Calculated properties

* Ti4Co3IrSb4 (space group P-43m): PET-OMat-S (machine-learned potential) volume 17.8 Å3/atom
* C$_{14}$H$_{4}$Br$_{10}$ (space group P$\bar{1}$): rVV10 volume 17.1 Å3/atom; vs lab value: volume = 17.65 Å³/atom (273 K, diffraction)
* potassium tantalum aluminum oxide K$_{2}$TaAlO$_{6}$ (space group Fm$\bar{3}$m): DFT (PBEsol) volume 11.9 Å3/atom
* intermetallic AuAg$_{8}$ (space group I4/mmm), (001)-plane biaxial strain: +1%: DFT (PBEsol) volume 16.7 Å3/atom
* calcium copper oxide CaCuO$_{2}$ (space group Cmmm), (010)-plane biaxial strain: -1.5%: MACE-MPA-0 (machine-learned potential) volume 11.8 Å3/atom
* scandium silver copper fluoride ScAgCu$_{2}$F$_{8}$ (space group I$\bar{4}$), (001)-plane biaxial strain: +1.2%: DFT (r2SCAN) volume 12.3 Å3/atom
* Mn3PdNi4 (space group I4/mmm): DFT (PBEsol) volume 11.2 Å3/atom
* Cu2AuGaSe4 (space group I-42m), +2% biaxial strain in the (100) plane: PET-OMat-S (machine-learned potential) volume 23.1 Å3/atom
* chalcopyrite BeSiN$_{2}$ (space group I$\bar{4}$2d): DFT (PBEsol) volume 8.4 Å3/atom; vs lab value: BeSiN2 (Pna21): volume = 8.36 Å³/atom (diffraction)
* Sb$_{6}$S$_{2}$Te$_{7}$ (space group C2/m): MACE-MPA-0+D3(BJ) (machine-learned potential) volume 29.7 Å3/atom
* intermetallic WMo$_{2}$Pt (space group Amm2): BEEF-vdW volume 15.8 Å3/atom
* IrNiAg2Al6 (space group Amm2): PET-OMat-S (machine-learned potential) volume 15.1 Å3/atom